DFT results

We ran PBEsol on the (11-20) surface plane of Si5CGe4 (R3m, rhombohedral) (3.8 Å film) and found that its ionization energy is 5.04 eV. When a thin film exposing the (100) face of TaGa3 (about 10 Å thick) is calculated with PBE, the WF is 4.40 eV. When neutral antisite Se on the S sublattice (next to 3 Zr) in ZrSnS2Se2 (P3m1, trigonal) (24-atom cell, from the pure elements) is calculated with r²SCAN+rVV10 (remark: doubtful: it includes the strain energy of another functional's geometry), the energy of formation is 0.48 eV. We ran LAK on the (10-10) surface plane of 2H-aluminum phosphide (6.7 Å film) and found that its conduction band minimum below the vacuum level is 3.69 eV. When Ag2InGaTe4 (I-4) is calculated with LDA, the bulk modulus K is 52 GPa. When BaNbMnAs2 (I-4m2) is calculated with PBEsol, the DOS within ~0.2 eV of EF is 0.491 states/eV per atom, the spin polarization ratio near the Fermi energy is -25.90 % and the maximum spin magnetic moment on a single atom is 2.740 μB. We ran HSE06@PBE on Li2LuBiS4 (C2/m, monoclinic) and found that its computed Eg^dir is 3.122 eV. We ran PBE on wurtzite SiGe (P63mc) and found that its elastic stiffness c44 is 44.76 GPa, its ν_VRH is 0.199, its vL (polycrystal) is 6.239 km/s, its transverse wave speed cT in a polycrystalline solid is 3.824 km/s and its elastic Debye temperature θD is 449.1 K. We ran PBE on Mg3CdO4 (Pm-3m) and found that its elastic Debye temperature θD is 627.9 K. When the (100) surface plane of Lu2Si3N4O3 (P-42_1m, tetragonal) (11.4 Å film) is calculated with PBEsol, the ionization energy is 4.79 eV. When the (010) surface plane of AgAu2 (Immm, orthorhombic) (4.1 Å film) is calculated with MACE-MPA-0 (machine-learned potential), the surface energy γ is 0.85 J/m^2. We ran HSE06@PBE on the (100) surface of GeSi5 (I-4m2) (5.8 Å film, hydrogen-capped) and found that its conduction band minimum below the vacuum level is 3.00 eV. When AuSn2Sb2 (Aea2) is calculated with SevenNet-l3i5 (machine-learned potential) (remark: without LO-TO splitting), the highest-frequency Γ mode without LO–TO splitting is 115 cm-1. When substitutional Br on the Te site in CdHgSeTe (Pmm2, orthorhombic) (12.5% Br) is calculated with revTPSS, the computed energy gap between occupied and unoccupied states is 0.000 eV. We ran PBEsol on the (10-10) surface plane of alpha-tantalum hemicarbide (P-3m1, trigonal) (13.4 Å film) and found that its surface energy γ is 3.95 J/m^2. We ran r²SCAN on substitutional Ti on the Hf site (6-fold site) in Hf3Si2 (P4/mbm, tetragonal) (1 in 18) and found that its DOS within ~0.4 eV of EF is 0.625 states/eV per atom. In the lab, KNb4O5F (P4/mmm) shows a = 4.155, c = 8.377 Å (diffraction). When KNb4O5F (P4/mmm, tetragonal) is calculated with r²SCAN, the cell length a is 4.161 angstrom and the lattice parameter c is 8.374 angstrom. When NbWHf2O8 (Pm, monoclinic) is calculated with LDA, the formation enthalpy is -3.19 eV/atom. We ran PET-OMat-S (machine-learned potential) on ScGa3Al2N6 (Cm, monoclinic) and found that its average volume per atom is 11.8 Å^3/atom. When an isolated sheet of zinc thiogallate (R-3m, rhombohedral) (1 layer) is calculated with PBE+D3(BJ), the hole effective mass (harmonic mean over directions) is 0.592 m0. When K3B2TaNb2O12 (Amm2, orthorhombic) is calculated with r²SCAN, the average volume per atom is 13.2 Å^3/atom. When a (001) film of OsSe2 (about 9 Å thick, with Te for the outermost Se) is calculated with PBEsol, the mean nearest-neighbour distance is 2.422 angstrom, the out-of-plane distance between the outermost atoms is 7.892 angstrom and the shortest interatomic distance between a substituted site and the remainder of the film is 2.560 angstrom. We ran SCAN on the (010) surface of Cu2SnS3 (Cc) (11.4 Å film) and found that its conduction band minimum below the vacuum level is 4.85 eV. We ran PBEsol on a neutral Sn-on-Si antisite (site 4 of 4) in SnSi4C5 (P3m1) (30-atom cell, from the pure elements) and found that its energy of formation is 2.22 eV. In experiments on GaAs (F-43m), the volume is 22.59 Å³/atom (diffraction). When gallium arsenide is calculated with PBEsol, the average volume per atom is 22.7 Å^3/atom. When a neutral Si vacancy (next to 3 Ge and 1 Si) in GeSi3 (R3m, rhombohedral) (under +1% of biaxial strain in the (0001) plane ({111} on the underlying cubic axes), 52-atom cell, Si-rich) is calculated with MACE-MPA-0 (machine-learned potential), the energy of formation is 2.18 eV. When a neutral Te vacancy in nickel ditelluride (Pa-3, cubic) (24-atom cell, Te-rich) is calculated with r²SCAN (remark: doubtful: it includes the strain energy of another functional's geometry), the energy of formation is 1.30 eV. We ran PW91 on the (110) surface plane of Mn2CoNi (P4/mmm, tetragonal) (8.1 Å film) and found that its DOS within ~0.2 eV of EF is 1.097 states/eV per atom, its spin polarization ratio near the Fermi energy is 32.00 % and its maximum spin magnetic moment on a single atom is 3.602 μB. We ran PET-OMAD-S (machine-learned potential) on La2BiGaBr3 (P4/mmm, tetragonal) and found that its polycrystalline shear modulus in the Voigt-Reuss-Hill approximation is 15.42 GPa, its Hill-averaged Young's modulus is 41.34 GPa, its max. Γ phonon freq. (computed cell) is 161.8 cm-1 and its ν_VRH is 0.340. We ran r²SCAN+rVV10 on substitutional Pb on the Ag site in SrAgAs (P6_3/mmc, hexagonal) (1 in 8) (remark: doubtful) and found that its net spin magnetic moment per cell is 0.180 μB and its maximum spin magnetic moment on a single atom is 0.047 μB. We ran PBEsol on Li2AgBi (F-43m, cubic) and found that its DOS within ~0.4 eV of EF is 0.087 states/eV per atom. When a neutral Nb vacancy in Na2TaNbO6 (R-3, rhombohedral) (40-atom cell, from the pure elements) is calculated with PET-OMat-S (machine-learned potential), the energy of formation is 16.58 eV.